DFT results

Ge2Ni2Np [I4/mmm] by rVV10 (remark: not the ground state) → volume 17 Å³/atom
Ag2BiNa4Sb [Amm2] by BEEF-vdW → volume 28 Å³/atom
CuS3SnY [Ama2] by MACE-MPA-0 (machine-learned potential) → volume 22 Å³/atom
GeS3Sn [P2_1/c] by r2SCAN+rVV10 → volume 24 Å³/atom [observed: volume 24.47 Å³/atom (diffraction)]
CoCu3MgY [R3m] by SevenNet-l3i5 (machine-learned potential) → volume 15 Å³/atom
Ni3Ta [R-3m] by EAM (force field) → volume 12 Å³/atom [observed: Ni3Ta (Pmmn): volume 12.22 Å³/atom (diffraction)]
Cs2H4Pd [I4/mmm] by HSE06 hybrid DFT → volume 25 Å³/atom
TeTi [P4/nmm] by rev-vdW-DF2 (remark: doubtful: it relaxed to a cell whose proportions differ from the given one's by over 8%) → volume 22 Å³/atom [observed: TeTi (P63/mmc): volume 20.34 Å³/atom (diffraction)]
TaNO [C2/m] by SevenNet-l3i5 (machine-learned potential) → volume 14 Å³/atom [observed: volume 13.51 Å³/atom (diffraction)]
SZn [C222] by r2SCAN+D3(BJ) → volume 17 Å³/atom [observed: SZn (4-layer polytype, P63mc): volume 19.81 Å³/atom (diffraction)]
Ni4Ti [I4/m] by optB88-vdW → volume 12 Å³/atom
MnTe2 [P-3m1] by r2SCAN+rVV10 → volume 26 Å³/atom [observed: MnTe2 (Pa-3): volume 27.89 Å³/atom (diffraction)]
InSSb [Pm] by HSE06+D3 → volume 31 Å³/atom
Cr2MnV [I4/mmm] by DFT (PBEsol) → volume 11 Å³/atom
Ge2Pd3Pt4Si2Ti [I4mm] by r2SCAN meta-GGA → volume 16 Å³/atom
HfSeHI [R3m] by r2SCAN+D3(BJ) → volume 20 Å³/atom